Computed values

Crystal & Space group & Theory & Average volume per atom [Å³/atom] & observed \\
\hline
Au1 Ir1 S2 & R-3m & r2SCAN meta-GGA & 19 & - \\
Ca6 O1 Si2 & P2_1/c & r2SCAN meta-GGA & 25 & - \\
In1 Pd1 Sm1 & P-62m & r2SCAN meta-GGA & 23 & - \\
Ge5 V3 & Pnna & r2SCAN meta-GGA & 16 & - \\
Ca1 Pd1 Sn2 Zn1 & I-4m2 & r2SCAN meta-GGA & 23 & - \\
Cu2 F2 Na2 O7 P2 & C2/c & r2SCAN meta-GGA & 12 & volume = 11.61 Å³/atom (120 K, diffraction) \\
As2 Ca1 Co4 & P4_2/mnm & r2SCAN meta-GGA & 14 & - \\
V6IrPt & Pm-3 & r2SCAN meta-GGA & 14 & - \\
rhodium(IV) fluoride & Cmmm & r2SCAN+rVV10 & 12 & - \\
F6 Hg1 Na3 & R3 & r2SCAN meta-GGA & 14 & - \\
SbAsTe3 & Pnma & r2SCAN+rVV10 & 32 & - \\
Al2 Au2 Ca1 & I4/mmm & r2SCAN meta-GGA & 20 & - \\
W2MnRh9 & P4/mmm & r2SCAN meta-GGA & 14 & - \\
Ir1 N1 Zr3 & Cmcm & r2SCAN meta-GGA & 17 & - \\
H8 Mo2 Sr1 & Cm & r2SCAN meta-GGA & 10 & - \\
Cs1 F4 Rh1 & P-1 & r2SCAN meta-GGA & 18 & - \\
Ni3 S1 Se3 V1 & R3m & r2SCAN meta-GGA & 20 & - \\
CaInF3 & R3m & r2SCAN meta-GGA & 18 & - \\
Cr1 Hf1 O6 Ti1 & P4_2nm & r2SCAN+U & 11 & - \\
Ba2 Ca1 Ga2 O6 & I4/mmm & r2SCAN meta-GGA & 14 & - \\
Ga1 Rh4 Sn1 Zn2 & P4/mmm & r2SCAN meta-GGA & 14 & - \\
Au2 Ga1 Mg8 & C2/m & r2SCAN meta-GGA & 20 & - \\
Mg3 O1 Sc6 & R-3m & r2SCAN meta-GGA & 21 & - \\
β-manganese(II) orthogermanate & - & r2SCAN+U & 11 & - \\
H1 I1 O8 S2 & P2_1/c & r2SCAN+rVV10 & 14 & - \\
Ba1 F8 Hg1 Pb2 & Pmmm & r2SCAN meta-GGA & 17 & - \\
P1 Pt3 Sr1 & Cmcm & r2SCAN meta-GGA & 18 & - \\
Cr1 Eu6 S14 Si2 & P3 & r2SCAN meta-GGA & 22 & - \\
Fe8 Hf3 Mn1 & R3m & r2SCAN meta-GGA & 14 & - \\
Au1 Pd14 Zn1 & Amm2 & r2SCAN meta-GGA & 15 & - \\
Ga1 Pt2 Sc6 & Immm & r2SCAN meta-GGA & 21 & - \\
Ca1 Cs2 S4 Zn2 & C2/m & r2SCAN+rVV10 & 26 & - \\